DFT results

ordered In<sub>0.25</sub>Ga<sub>0.75</sub>Sb (#156)
functional: PET-OMat-S (machine-learned potential)
remark: without LO-TO splitting
highest Γ-point phonon frequency: 202 cm⁻¹

Ni<sub>7</sub>Al<sub>2</sub>Ga<sub>2</sub> intermetallic (#187)
functional: LAK
electronic density of states near the Fermi level (within about 0.4 eV): 0.630 states/eV per atom

Cs2SbNbO6 (P4/mmm)
functional: PBEsol
ρ: 6.903 g/cm^3
average nearest-neighbor distance: 2.214 Å
a-axis lattice constant: 4.112 Å
length of lattice vector c: 8.200 Å
⟨d⟩ from the Cs site to its 12 NNs: 2.905 Å

Fe<sub>2</sub>PtPd intermetallic (#123)
functional: PBEsol
net spin moment: 1.65 Bohr magnetons per atom

B2 C1 O1 (#156)
functional: rev-vdW-DF2
ρ: 2.762 g/cm^3
average nearest-neighbor distance: 1.571 Å
a-axis lattice constant: 2.616 Å
length of lattice vector c: 5.032 Å
⟨d⟩ from the O site to its 3 NNs: 1.619 Å

As2 S1 Te2 (#12), (100) plane strained biaxially by -1.2%
functional: PET-OMat-S+D3(BJ) (machine-learned potential)
V/N: 24.7 Å³ per atom

ordered ZnS<sub>0.5</sub>Se<sub>0.5</sub> (#160)
functional: SevenNet-l3i5+D3(BJ) (machine-learned potential)
V/N: 21.1 Å³ per atom

FeP (iron phosphide) (#194)
functional: LDA
remark: without LO-TO splitting
highest Γ-point phonon frequency: 379 cm⁻¹

B2 FeCo
functional: PBEsol
single-crystal elastic constant C12: 177.7 GPa
single-crystal elastic constant C44: 143.6 GPa
maximum site-projected spin moment: 2.714 Bohr magnetons
Poisson's ratio (Voigt–Reuss–Hill average): 0.301
longitudinal wave velocity of the polycrystalline aggregate: 6.317 km s⁻¹
polycrystalline transverse sound velocity: 3.370 km s⁻¹
expt.: ordered moment = 3 μB (B2, for Fe, ordered alloy, approximate value, polarised neutron diffraction)

B1 C1 La1 (#107)
functional: PBEsol
V/N: 17.9 Å³ per atom

I2 S1 Sb2 Se1 (#31), applied [100]–[001] shear of +5.4%
functional: SevenNet-0+D3(BJ) (machine-learned potential)
total energy per atom referenced to zero strain: 3.230 meV atom⁻¹
shearing stress (τ): 0.637 GPa

ordered GeS<sub>0.25</sub>Se<sub>0.75</sub> (#4), uniaxial strain ∥ [010]: -2.4%
functional: HSE06@PBE
computed bandgap: 1.07 eV
expt.: GeS0.25Se0.75 (alloy, Pnma): band gap = 1.27 eV (nanostructure, diffuse reflectance)